Within MACE-MPA-0+D3(BJ) (machine-learned potential), SnSi3Ge2N8 (Pm) is found to have a mean atomic volume of 11.9 Å3/atom.
Within MACE-MPA-0 (machine-learned potential), Rh2O3(II)-type indium sesquioxide is found to have a mean atomic volume of 12.8 Å3/atom. When In2O3 (R-3c) is measured, the volume is 12.61 Å³/atom (diffraction).
Within GGA-PBEsol, FeCo6 (R-3) is found to have a mean atomic volume of 10.5 Å3/atom.
Within MACE-MPA-0+D3(BJ) (machine-learned potential), Zr3SiO8 (P-43m) is found to have a mean atomic volume of 10.9 Å3/atom.
Within GGA-PBE, ZrPtSi2 (Pmn21) is found to have a mean atomic volume of 15.9 Å3/atom.
GeSi2N4 (P21/m) was studied in MACE-MPA-0 (machine-learned potential), where its mean atomic volume equals 11.2 Å3/atom.
monostrontium ruthenate (Pnma) was studied in MACE-MPA-0 (machine-learned potential), where its mean atomic volume equals 12.5 Å3/atom. Experiment gives it a volume of 12.08 Å³/atom (diffraction).
Cs2ScInF6 (Fm-3m) was studied in SevenNet-0 (machine-learned potential), where its mean atomic volume equals 21.0 Å3/atom.
Within r²SCAN+D3(BJ), WMoSe4 (C2/m) is found to have a mean atomic volume of 20.5 Å3/atom.
Bi2Sb2STe5 (P1) was studied in PBEsol+D3(BJ), where its mean atomic volume equals 30.4 Å3/atom.
Within bond-order (force field), sphalerite zinc telluride is found to have a mean atomic volume of 27.4 Å3/atom. Experiment gives it a volume of 28.22 Å³/atom (diffraction).
Within GFN1-xTB (tight binding), SnSi7 (P-43m) is found to have a mean atomic volume of 23.0 Å3/atom.
HfGeSi4N8 (I-4) was studied in GGA-PBE, where its mean atomic volume equals 10.9 Å3/atom.
Within PET-OMat-S (machine-learned potential), Cd5SSe4 (Imm2) is found to have a mean atomic volume of 29.1 Å3/atom.
TiSn3O8 (R-3) was studied in GGA-PBE, where its mean atomic volume equals 11.3 Å3/atom.
Sc4InN5 (I4/mmm) was studied in r²SCAN+D3(BJ)-ATM, where its mean atomic volume equals 11.6 Å3/atom.
Cs2PbCdBr2Cl4 (P4/mmm) was studied in PET-OMat-S (machine-learned potential), where its mean atomic volume equals 35.7 Å3/atom.
LiAgAu2 (F222) was studied in DFT-LDA, where its mean atomic volume equals 15.5 Å3/atom.
Within non-SCC DFTB (tight binding), alpha-cristobalite silicon dioxide (P41212) is found to have a mean atomic volume of 13.5 Å3/atom. In the lab, SiO2 (P41212) shows a volume of 14.35 Å³/atom (diffraction).
Within PET-MAD-S 1.6 (machine-learned potential), layered hexagonal AlN (P63/mmc) is found to have a mean atomic volume of 9.8 Å3/atom. Experiment gives AlN (P63mc) a volume of 10.43 Å³/atom (diffraction).
Within PET-MAD-S 1.6 (machine-learned potential), zinc blende boron monoarsenide is found to have a mean atomic volume of 13.7 Å3/atom. When BAs (F-43m) is measured, the volume is 13.63 Å³/atom (diffraction).
Within GGA-PBEsol, tetragonal germanium(IV) sulfide (I-42d) is found to have a mean atomic volume of 23.4 Å3/atom. In experiments on it, the volume is 22.88 Å³/atom (diffraction).
Within GGA-PBEsol, rhombohedral LaAlO3 (R-3c) is found to have a mean atomic volume of 10.8 Å3/atom. Measurements on LaAlO3 (R-3c) find a volume of 10.85 Å³/atom (diffraction).
Within GGA-PBEsol, TaPtAl2 (Pmc21) is found to have a mean atomic volume of 15.6 Å3/atom.
ZrTiN (Pmn21) was studied in DFT-LDA, where its mean atomic volume equals 13.6 Å3/atom.
Pb2MgSeTe2 (I4mm) was studied in GGA-PBE, where its mean atomic volume equals 30.9 Å3/atom.
Within PBE+D3(BJ), Bi2Sb2S3Te3 (Cm) is found to have a mean atomic volume of 28.5 Å3/atom.
Mn3Pt (P63/mmc) was studied in GGA-PBEsol, where its mean atomic volume equals 11.5 Å3/atom. Experiment gives Mn3Pt (Pm-3m) a volume of 14.08 Å³/atom (diffraction).
Within Stillinger-Weber (force field), cubic zinc(II) sulfide is found to have a mean atomic volume of 19.7 Å3/atom. Measurements on it find a volume of 20.51 Å³/atom (diffraction).
Cs2CaHgF6 (Fm-3m) was studied in GGA-PBE, where its mean atomic volume equals 19.8 Å3/atom.
Mg3AsP (Cmme) was studied in SevenNet-0 (machine-learned potential), where its mean atomic volume equals 23.1 Å3/atom.
HfZr2TiO8 (Pm) was studied in GGA-PBEsol, where its mean atomic volume equals 19.7 Å3/atom.